We ran r2SCAN meta-GGA on In$_2$AsPS$_6$ [Pmmm] and found that its m$_h$* (harmonic average over directions) is 0.931 m_e and its ΔE relative to the Imm2 configuration is 0.319 meV atom⁻¹.
When ordered Mg$_{0.5}$Cd$_{0.5}$Cl [C2/m] is calculated with HSE06 hybrid DFT, the calculated minimum vertical band gap is 1.329 eV and the m$_h$* (harmonic average over directions) is 0.292 m_e.
We ran DFT (PBEsol) on N-Nb$_2$O$_5$ and found that its average volume per atom is 14 Å^3/atom. When Nb2O5 (C2/c) is measured, the volume is 11.91 Å³/atom (diffraction).
When Ir4P4Se3S [R3] is calculated with SCAN, the average volume per atom is 16 Å^3/atom.